Simulation summary

## L10 VIr in P4/mmm, +1.5% biaxial strain in the (001) plane
r2SCAN results
volume: 13.9 Å³ per atom
expt.: unstrained VIr (P4/mmm): volume 14.00 Å³/atom (diffraction)

## ordered Si<sub>0.5</sub>Sn<sub>0.5</sub> in No. 186, P63mc configuration 1 prior to optimization
GFN1-xTB (tight binding) results
volume: 27.5 Å³ per atom

## ordered Sn<sub>0.125</sub>Ge<sub>0.125</sub>Si<sub>0.75</sub> in No. 38, +0.8% axial strain in the [010] direction
PBE results
volume: 22.7 Å³ per atom

## rutile tin dioxide in No. 136, (110) plane strained biaxially by +1.2%
rigid-ion Morse (force field) results
volume: 12.2 Å³ per atom
expt.: unstrained SnO2 (P42/mnm): volume 11.91 Å³/atom (diffraction)